HfAg2MgSe4 (I-4)
functional: PBEsol+SOC
calculated bandgap: 1.62 eV

GaAgPdBa (R3m)
functional: DFT (LDA)
remark: doubtful: it includes the strain energy of another functional's geometry
E_f: -0.45 eV atom⁻¹

Au4Ag2Cd3 (C2/m)
functional: rVV10
remark: doubtful
density of states within about 0.2 eV of the Fermi energy: 0.276 states/eV per atom

Ga2ZnY9 (Cmmm)
functional: PBEsol+U
density of states within about 0.4 eV of the Fermi energy: 1.186 states/eV per atom

AlGa2B2P5 (R3m), -2% strain applied along the [0001] axis
functional: DFT-PBEsol
cell volume per atom: 16.4 Å³/atom

Ga3LiCa (I-4m2), in the CaZnGa3 lattice
functional: PET-MAD-S 1.6 (machine-learned potential)
bulk modulus B: 52 GPa

GaInP2 (P3m1), (0001) biaxial strain, ε = +1.5%
functional: DFT-PBEsol
calculated bandgap: 0.31 eV
expt.: unstrained Ga0.5In0.5P (alloy, F-43m): band gap = 1.9 eV (298 K, direct, random alloy (disordered Ga/In))

TaKSe2 (P6_3/mmc)
functional: DFT-HSE06
cell volume per atom: 22.4 Å³/atom

W5Co (Cmmm), -2.25% uniaxial strain along [100]
functional: DFT-HSE06
calculated bandgap: 0.00 eV

MgZrPt (P-62m)
functional: DFT-r2SCAN
density of states within about 0.2 eV of the Fermi energy: 0.727 states/eV per atom
isotropic shear modulus μ (Hill approximation): 34.42 GPa
polycrystalline Young's modulus (Hill): 94.87 GPa
C11: 169.1 GPa
C12: 102.4 GPa
C13: 119.4 GPa

V6GaRh (Pm-3)
functional: DFT (LDA)
density of states within about 0.2 eV of the Fermi energy: 1.171 states/eV per atom

HfCu5Au4 (C2/m)
functional: SevenNet-0 (machine-learned potential)
wavenumber of the lowest-lying optical phonon at the Brillouin zone centre (negative if imaginary): 41.90 cm⁻¹

Mg5ZnSe3Te3 (P3m1)
functional: BLYP
direction-averaged hole mass mh (harmonic mean): 0.369 mₑ

Mn3Pt (P-4m2), +0.8% uniaxial strain along [100]
functional: DFT-PBEsol
cell volume per atom: 12.6 Å³/atom
expt.: unstrained Mn3Pt (Pm-3m): volume = 14.08 Å³/atom (diffraction)

AlPSiS (P3m1)
functional: DFT (LDA)
C13: 13.47 GPa
C33: 30.00 GPa
C44: 8.30 GPa
Poisson's ratio (Hill): 0.246

SnGd3C (Pm-3m)
functional: DFT-HSE06
density of states within about 0.2 eV of the Fermi energy: 0.255 states/eV per atom
DOS spin polarization near EF: 42.04 %
maximum local spin moment: 6.984 Bohr magnetons

Ti2PtNiCu2Al2 (P-4m2)
functional: DFT-r2SCAN
C33: 206.9 GPa
C44: 106.3 GPa
Poisson's ratio (Hill): 0.346
longitudinal acoustic velocity (polycrystalline average): 5.564 km/s
transverse acoustic velocity vT in polycrystalline form: 2.702 km/s
θD from the mean sound velocity: 378.7 K

MnPt3Pd (Imm2)
functional: DFT (LDA)
remark: not the ground state
density of states within about 0.2 eV of the Fermi energy: 1.457 states/eV per atom
DOS spin polarization near EF: 19.81 %
maximum local spin moment: 3.303 Bohr magnetons

Bi3AgNi4Ca2 (P-4m2)
functional: DFT (LDA)
density of states within about 0.2 eV of the Fermi energy: 0.569 states/eV per atom

Ta2B (I4/mcm), +3% biaxial strain in the (001) plane
functional: rSCAN
density of states within about 0.2 eV of the Fermi energy: 0.469 states/eV per atom

BaLi2SiO4 (I-42m)
functional: B3PW91
E_onset (α = 10 μm⁻¹): 7.882 eV
reflectance (589 nm): 6.599 %
589 nm refractive index: 1.691
extinction coefficient at 589 nm: 0.000
193 nm refractive index: 1.900
extinction coefficient at 193 nm: 0.000

ScKFr2Cl6 (Fm-3m)
functional: PET-MAD-S 1.6 (machine-learned potential)
bulk modulus B: 20 GPa

ZnSnSeTe (P2_1/m)
functional: rev-vdW-DF2
D_calc: 5.856 g/cm3
average nearest-neighbor distance: 2.642 angstrom
lattice parameter along the a axis: 4.980 angstrom
unit-cell parameter b: 4.235 angstrom
unit-cell edge length c: 10.72 angstrom
∠(a, c) of the conventional cell: 101.5 deg

CeRuSbO (P4/nmm)
functional: rev-vdW-DF2
density of states within about 0.2 eV of the Fermi energy: 1.755 states/eV per atom
DOS spin polarization near EF: 71.53 %
maximum local spin moment: 0.667 Bohr magnetons

Bi2NaS3F (P2_1/m)
functional: DFT-r2SCAN
calculated bandgap: 2.06 eV

SnGe11Si2 (R3m), pressure: 6 GPa
functional: GW (G₀W₀@HSE06)
remark: doubtful
calculated bandgap: 0.47 eV

Al5P4Sb (R3m), +1.5% uniaxial strain along [0001]
functional: OFR2
remark: doubtful: the gap is so narrow that the bands may be crossed or inverted
calculated direct band gap: 0.990 eV

AgCuHgPbS4 (I-4)
functional: DFT-PBEsol
density of states within about 0.2 eV of the Fermi energy: 0.225 states/eV per atom

HgPb3S3Se (R3m)
functional: rSCAN
direction-averaged hole mass mh (harmonic mean): 0.595 mₑ

GaVF3 (Pm-3m)
functional: MS1
remark: doubtful: it includes the strain energy of another functional's geometry
E_f: -2.23 eV atom⁻¹

C16H24B2P2 (P-1), at 0.5 GPa
functional: rVV10
direction-averaged hole mass mh (harmonic mean): 1.851 mₑ

V6Ga2C (I4/mmm)
functional: PET-MAD-S 1.6 (machine-learned potential)
remark: without LO-TO splitting
highest-frequency Γ mode without LO–TO splitting: 730 cm⁻¹